Calculated properties

When the zirconium aluminum silicide ZrAl₂Si (I4/mmm) is calculated with DFT (PBEsol), the Debye temperature (elastic) is 558.0 K. We ran DFT (PBEsol) on the strontium aluminum carbide SrAl₂C₂ (P3̄m1) and found that its Debye temperature (elastic) is 701.3 K. We ran DFT (PBEsol) on Ge2N2O (Cmc21) and found that its Debye temperature (elastic) is 497.8 K. We ran r2SCAN meta-GGA on tungsten diphosphide (WP₂) (C2/m) and found that its Debye temperature (elastic) is 498.1 K. As measured, WP2 (orthorhombic Cmc2_1, Cmc21) has a Debye temperature of 564 K (single crystal, calorimetric, heat capacity). When BaSrTiSeS3 (P21) is calculated with MACE-MPA-0 (machine-learned potential), the Debye temperature (elastic) is 206.3 K. We ran DFT (PBEsol) on TaNbMoPd (F-43m) and found that its Debye temperature (elastic) is 285.9 K. We ran r2SCAN meta-GGA on FeB-type HfB (Pnma) and found that its Debye temperature (elastic) is 532.2 K. When MgAg2Te2 (P-3m1) is calculated with DFT-LDA, the Debye temperature (elastic) is 214.1 K. We ran GFN1-xTB (tight binding) on Al₅NP₄ (Imm2) and found that its Debye temperature (elastic) is 495.6 K. When Al₂BAs₂Sb (Imm2) is calculated with PET-OMat-S+D3(BJ) (machine-learned potential), the Debye temperature (elastic) is 391.0 K. We ran DFT (PBEsol) on the cesium copper selenide CsCuSe (Cmcm) and found that its Debye temperature (elastic) is 122.4 K. We ran DFT (PBEsol) on ordered Hg₀.₂₅Zn₀.₇₅Te₀.₂₅Se₀.₇₅ (Pm) and found that its Debye temperature (elastic) is 218.4 K. We ran r2SCAN meta-GGA on Sn₃Ge₂CPb₂ (R3m) and found that its Debye temperature (elastic) is 202.7 K. When intermetallic Ru₃Al₅ (I4mm) is calculated with DFT (PBEsol), the Debye temperature (elastic) is 505.9 K. We ran DFT (PBEsol) on intermetallic MgAgSn (F4̄3m) and found that its Debye temperature (elastic) is 234.9 K. When ordered CaHf₀.₅Zr₀.₅N₂ (P2/m) is calculated with PET-OMat-S (machine-learned potential), the Debye temperature (elastic) is 612.0 K. When intermetallic CdAu₂Al (P4/mmm) is calculated with DFT (PBEsol), the Debye temperature (elastic) is 163.7 K. We ran HSE06 hybrid DFT on TiGeAs (I4mm) and found that its Debye temperature (elastic) is 532.9 K. We ran DFT (PBEsol) on the cesium copper cadmium sulfide CsCuCdS₂ (Cmme) and found that its Debye temperature (elastic) is 158.8 K. We ran DFT (PBEsol) on intermetallic HfAuCuAl (F4̄3m) and found that its Debye temperature (elastic) is 214.6 K. We ran DFT (PBEsol) on the sodium rhodium selenide NaRhSe₂ (R3m) and found that its Debye temperature (elastic) is 242.6 K. When intermetallic VNi₂Ag (P4/mmm) is calculated with DFT (PBEsol), the Debye temperature (elastic) is 370.1 K. We ran HSE06 hybrid DFT on ordered Mg₀.₅Hg₀.₅Te (I4̄2d) and found that its Debye temperature (elastic) is 161.4 K. When Pd2Si (P4/nmm) is calculated with MACE-MPA-0 (machine-learned potential), the Debye temperature (elastic) is 264.4 K. Measurements on Pd2Si (P-62m) find a Debye temperature of 337 K (calorimetric, low-temperature specific heat). We ran DFT (PBEsol) on Sc4PdAg (Cmmm) and found that its Debye temperature (elastic) is 265.7 K. We ran optPBE-vdW on YTeH (P63/mmc) and found that its Debye temperature (elastic) is 357.9 K. When Cs₂SN₂ (R3̄m) is calculated with DFT (PBEsol), the Debye temperature (elastic) is 174.3 K. We ran DFT (PBEsol) on SbRuO3 (R3c) and found that its Debye temperature (elastic) is 425.4 K. We ran HSE06 hybrid DFT on ordered Ga₀.₇₅Al₀.₂₅As₀.₂₅Sb₀.₇₅ (P3m1) and found that its Debye temperature (elastic) is 287.9 K. We ran DFT (PBEsol) on ordered In₀.₅Al₀.₅Sb (P3m1) and found that its Debye temperature (elastic) is 229.6 K. When intermetallic LaAuCu₂ (R3m) is calculated with DFT (PBEsol), the Debye temperature (elastic) is 217.8 K. We ran r2SCAN meta-GGA on Pt4InSn7 (P-43m) and found that its Debye temperature (elastic) is 212.0 K.